Computed values

w-BN by vdW-DF-cx -> volume 6 Å³/atom; vs experiment: BN (F-43m): volume 5.91 Å³/atom (diffraction)
WCoSi (space group Amm2), -1.6% uniaxial strain along [010] by rSCAN -> density of states within about 0.4 eV of the Fermi level 0.544 states/eV per atom
CsCl-type RuAl by PBEsol -> volume 13 Å³/atom; vs experiment: volume 13.39 Å³/atom (diffraction)
Mo2SeTe3 (space group P3m1), +2.4% biaxial strain in the (0001) plane by rev-vdW-DF2 -> volume 25 Å³/atom
Li$_3$Au (space group Fm-3m) by PW91 -> lowest optical phonon at the zone centre (negative if imaginary) 159.0 cm⁻¹
anatase TiO2 (space group I41/amd), -1.5% biaxial strain in the (100) plane by PBEsol -> mean electron effective mass 0.55 m_e; vs experiment: unstrained TiO2 (anatase, I41/amd): electron mass 1 m_e (approximate)
CdSnAs$_2$ (space group P-4m2) by revPBE -> elastic Debye temperature 215.7 K; vs experiment: CdSnAs2 (I-42d): Debye temperature 223 K (from elastic constants)
Ba2HgB2O6 (space group R-3m), at 4 GPa by SevenNet-l3i5+D3(BJ) (machine-learned potential) -> volume 14 Å³/atom
Bi2Te2S, sheet by PBE+rVV10L -> electron affinity 4.6 eV
Fe$_2$PdNi (space group P3m1) by PET-OMat-S (machine-learned potential) -> volume 13 Å³/atom
Pb2ZrGeN4 (space group Cm), at 5 GPa by PBEsol -> lattice constant a 9.499 Å, lattice constant b 5.816 Å, lattice constant c 5.348 Å, density 8.559 g/cm³, mean distance to the nearest neighbour 1.983 Å, shortest distance from Ge to its first shell of neighbours 1.823 Å
ZrMo$_2$O$_8$, 2D sheet, +1% equibiaxial in-plane strain by PBE -> calculated band gap 3.2 eV